Calculated properties

## GeSiO4 (space group C2221)
MACE-MPA-0+D3(BJ) (machine-learned potential) results
formation energy per atom: -2.39 eV per atom

## In₆As (space group R3̄m)
DFT-PBE results
formation energy per atom: 0.13 eV per atom

## MoPt2-type VNi₂, +1.5% (010) biaxial strain
PET-OMAD-S (machine-learned potential) results
V/N: 11.1 Å^3/atom
measured: unstrained VNi2 (Immm): volume 11.57 Å³/atom (diffraction)

## Li₃Ni₃AgO₈ (space group R3̄m), at a pressure of 10 GPa
DFT-PBEsol results
volumetric strain: -8.437 %

## Zr₆CN₃ (space group R3), +2.25% uniaxial strain parallel to [0001]
PET-OMAD-S (machine-learned potential) results
strain energy E_s: 7.072 meV per atom
uniaxial normal stress (compression negative): 6.541 GPa

## magnesium iodide (MgI₂) (space group R3̄m), +3% (0001) biaxial strain
DFT (LDA) results
V/N: 33.6 Å^3/atom
measured: unstrained MgI2 (P-3m1): volume 34.18 Å³/atom (150 K, diffraction)

## In₃Ga₂P₃As₂ (space group Imm2), +0.75% (010) biaxial strain
hybrid DFT (HSE06) results
theoretical E_g: 1.27 eV

## SrCo₂P₂ (space group I4/mmm), +1.6% uniaxial strain parallel to [001]
DFT-PBEsol results
density of states within about 0.2 eV of the Fermi energy: 0.781 states/eV per atom
spin polarisation of the electronic states near the Fermi level: 27.83 %
maximum spin magnetic moment on a single atom: 0.256 Bohr magnetons
strain energy E_s: 0.930 meV per atom

## WSiC₂ (space group P3m1)
PET-MAD-S 1.6 (machine-learned potential) results
bulk modulus B_0: 242 GPa

## SnSSe, isolated sheet, -1.2% uniaxial strain along the shortest lattice vector
HSE06@PBE results
theoretical E_g^dir: 2.154 eV

## rock salt lithium fluoride
DFT-PBE results
remark: doubtful
hole effective mass (harmonic mean over directions): 2.321 m₀

## Sr2TiSnO6 (space group Fm-3m), +1% biaxial strain in the (110) plane
rigid-ion Morse (force field) results
V/N: 12.9 Å^3/atom

## Mn₃Pt (space group P6₃/mmc), +3% uniaxial strain parallel to [11̄00]
revPBE results
electronic density of states at the Fermi level N(E_F): 0.487 states/eV per atom

## Zn5S3Se2 (space group R3m), at 1 GPa
DFT-PBEsol results
cell length a: 3.845 angstrom
c-axis length: 47.26 angstrom
D_calc: 4.785 g cm⁻³
avg. NN distance r_NN: 2.330 angstrom
shortest S–X distance (X in the first shell): 2.302 angstrom
maximum distance from S to its first-shell neighbors: 2.335 angstrom

## RuCuAl₄ (space group P4/mmm)
DFT-PBEsol results
formation energy per atom: -0.27 eV per atom

## LuMnSi3 (space group P63/mmc)
DFT-PBE results
formation energy per atom: -0.44 eV per atom

## Re₆SiGeC₂ (space group P4/mmm)
PET-OMat-S (machine-learned potential) results
V/N: 13.6 Å^3/atom

## double perovskite LiSr₂ReO₆ (space group Fm3̄m)
DFT-PBEsol results
V/N: 11.9 Å^3/atom

## IrCo3 (space group Cmc21), +1.6% biaxial strain in the (001) plane, other dimensions held
DFT-PBE results
avg. NN distance r_NN: 2.559 angstrom
shortest Co–X distance (X in the first shell): 2.557 angstrom
maximum distance from Co to its first-shell neighbors: 2.648 angstrom

## B2 CoHf (space group Pm3̄m)
vdW-DF results
remark: not the ground state; doubtful: the cell isn't fully relaxed
density of states within about 0.2 eV of the Fermi energy: 0.825 states/eV per atom
mean magnitude of the group velocity on the Fermi surface: 3.797 10⁵ m/s
spin polarisation of the electronic states near the Fermi level: 4.06 %
maximum spin magnetic moment on a single atom: 0.964 Bohr magnetons

## thallium gallium diselenide (TlGaSe₂) (space group I222)
DFT-PBE results
V/N: 27.6 Å^3/atom
measured: TlGaSe2 (I4/mcm): volume 26.01 Å³/atom (diffraction)

## Ga₄C (space group R3̄m), -0.5% (0001) biaxial strain
DFT-PBE results
V/N: 19.7 Å^3/atom

## CuAu-ordered AgInSe2 (space group P-4m2)
MACE-MPA-0+D3(BJ) (machine-learned potential) results
elastic stiffness coefficient c44: 13.37 GPa
Poisson's ratio from the Hill-averaged bulk and shear moduli: 0.415
polycrystalline longitudinal elastic wave velocity v_l: 3.206 km s⁻¹
aggregate shear-wave velocity V_S: 1.220 km s⁻¹
Debye temperature (elastic): 136.0 K
measured: AgInSe2 (chalcopyrite, I-42d): Debye temperature 138 K (single crystal); AgInSe2 (tetragonal chalcopyrite, I-42d): longitudinal speed of sound 3.296 km/s (ceramic, ultrasonic resonance interference), transverse speed of sound 1.515 km/s (ceramic, ultrasonic resonance interference)

## HfZr2Ti2N5 (space group Immm)
PET-OMat-S (machine-learned potential) results
bulk modulus B_0: 251 GPa